First-principles data

Crystal & Space group & Case & Theory & Remark & Bulk modulus B$_0$ [GPa] & measured \\
\hline
monoclinic PtRhCu$_{10}$ & C2/m, monoclinic & - & PBEsol & - & 187 & - \\
hexagonal Ni$_3$In$_2$Bi & P$\bar{6}$m2, hexagonal & - & SevenNet-0 (machine-learned potential) & - & 109 & - \\
hexagonal RuAu$_3$ & P$\bar{6}$m2, hexagonal & - & PBEsol & - & 196 & - \\
Li4SSe & R-3m & - & PET-OMAD-S+D3(BJ) (machine-learned potential) & - & 41 & - \\
hexagonal Hf$_4$AuSiC$_2$ & P$\bar{6}$m2, hexagonal & - & PBEsol & - & 173 & - \\
Li6AsSb & P-6m2 & - & PBEsol & - & 33 & - \\
orthorhombic AlScIn$_2$N$_4$ & Cmmm, orthorhombic & - & MACE-MPA-0 (machine-learned potential) & - & 190 & - \\
monoclinic Fe$_2$Pt$_2$Al & C2/m, monoclinic & - & MACE-MPA-0 (machine-learned potential) & - & 188 & - \\
WPdNi2Ge2 & P4mm & - & HSE06 & - & 205 & - \\
tetragonal LiAgGa$_2$S$_4$ & I$\bar{4}$2m, tetragonal & - & PET-MAD-S 1.6 (machine-learned potential) & - & 56 & - \\
orthorhombic Au$_5$Al$_3$ & Cmmm, orthorhombic & - & PET-OMat-S (machine-learned potential) & doubtful: it relaxed to a cell whose proportions differ from the given one's by over 8% & 118 & - \\
tetragonal Nb$_6$WZn & I4/mmm, tetragonal & - & PET-OMat-S (machine-learned potential) & - & 169 & - \\
orthorhombic TiAg$_2$ & Cmmm, orthorhombic & - & PET-OMat-S (machine-learned potential) & - & 94 & - \\
tetragonal sodium azide & I4/mcm, tetragonal & - & PET-MAD-S 1.6 (machine-learned potential) & - & 32 & NaN3 (C2/m): bulk modulus 17.56 GPa (equation of state) \\
tetragonal Ru$_5$GeSi$_4$ & P4/mmm, tetragonal & - & SevenNet-l3i5 (machine-learned potential) & - & 260 & - \\
trigonal CsK$_2$I$_3$ & P$\bar{3}$m1, trigonal & - & PET-MAD-S 1.6+D3(BJ) (machine-learned potential) & - & 12 & - \\
Ni3V2O8 & P-1 & - & CHGNet 0.3.0 (machine-learned potential) & - & 43 & Ni3V2O8 (orthorhombic kagome staircase, Cmce): bulk modulus 139 GPa (298 K, third-order Birch-Murnaghan fit, synchrotron X-ray diffraction) \\
cubic MgAg$_2$Zn & Fm$\bar{3}$m, cubic & - & PET-OMAD-S (machine-learned potential) & - & 86 & - \\
rhombohedral K$_2$H$_6$SiO$_6$ & R$\bar{3}$, rhombohedral & - & MACE-MPA-0 (machine-learned potential) & - & 34 & - \\
monoclinic RhCuAg$_3$ & Cm, monoclinic & - & PBEsol & - & 151 & - \\
Tl2SBr6 & Fm-3m & - & LDA & - & 29 & - \\
trigonal MgHgZn$_2$S$_4$ & P3m1, trigonal & - & PBEsol & - & 66 & - \\
tetragonal BeSiBi$_2$ & I$\bar{4}$2d, tetragonal & - & PET-OMAD-S (machine-learned potential) & - & 52 & - \\
PbCdSe2 & P3m1 & - & rVV10 & - & 35 & - \\
hexagonal LaAuAs & P6$_3$/mmc, hexagonal & - & HISS & - & 94 & - \\
Sc3TiZn4 & P4/mmm & - & MACE-MPA-0 (machine-learned potential) & - & 69 & - \\
tetragonal Hg$_4$S$_3$Se & I4/mmm, tetragonal & - & PET-MAD-S 1.6 (machine-learned potential) & - & 68 & - \\
trigonal EuLaZn$_3$In & P3m1, trigonal & - & PBEsol & - & 41 & - \\
rhombohedral BaB$_2$HfO$_6$ & R$\bar{3}$c, rhombohedral & - & SevenNet-l3i5 (machine-learned potential) & - & 90 & - \\
tetragonal ZrTiIr$_6$ & P4/mmm, tetragonal & - & PET-MAD-S 1.6 (machine-learned potential) & - & 248 & - \\
hexagonal Ca$_3$SrTa$_2$O$_9$ & P6$_3$/m, hexagonal & - & MACE-MPA-0 (machine-learned potential) & - & 93 & - \\
hexagonal LaYCu$_2$O$_4$ & P$\bar{6}$m2, hexagonal & 2/2 superlattice & PBEsol & - & 118 & - \\